C12H8O4N2 (P-1): calculated and measured properties

### Volume
| source | value | notes |
|---|---|---|
| measured | 9.78 Å³/atom | 298 K, diffraction |
| r2SCAN+D3(BJ) | 9.185 Å³/atom | calculated |
| HSE06+D3(BJ) | 9.481 Å³/atom | calculated |
| r2SCAN+rVV10 | 9.06 Å³/atom | calculated |
| rVV10 | 9.283 Å³/atom | calculated |
| HSE06+D3 | 9.534 Å³/atom | calculated |
| r2SCAN+D3(BJ)-ATM | 9.293 Å³/atom | calculated |